DFT results

formula  symmetry  case  functional  result  experimental value
In3P2As  Imm2  -  PBE+D4  transverse speed of sound in a polycrystal 2.417 km/s; elastic Debye temperature 268.7 K  -
forsterite (Mg2SiO4)  Pnma  at 5 GPa  r2SCAN  computed band gap 5.9 eV  Mg2SiO4 (Pnma) at ambient pressure: optical gap = 8.4 eV (optical absorption and reflectivity)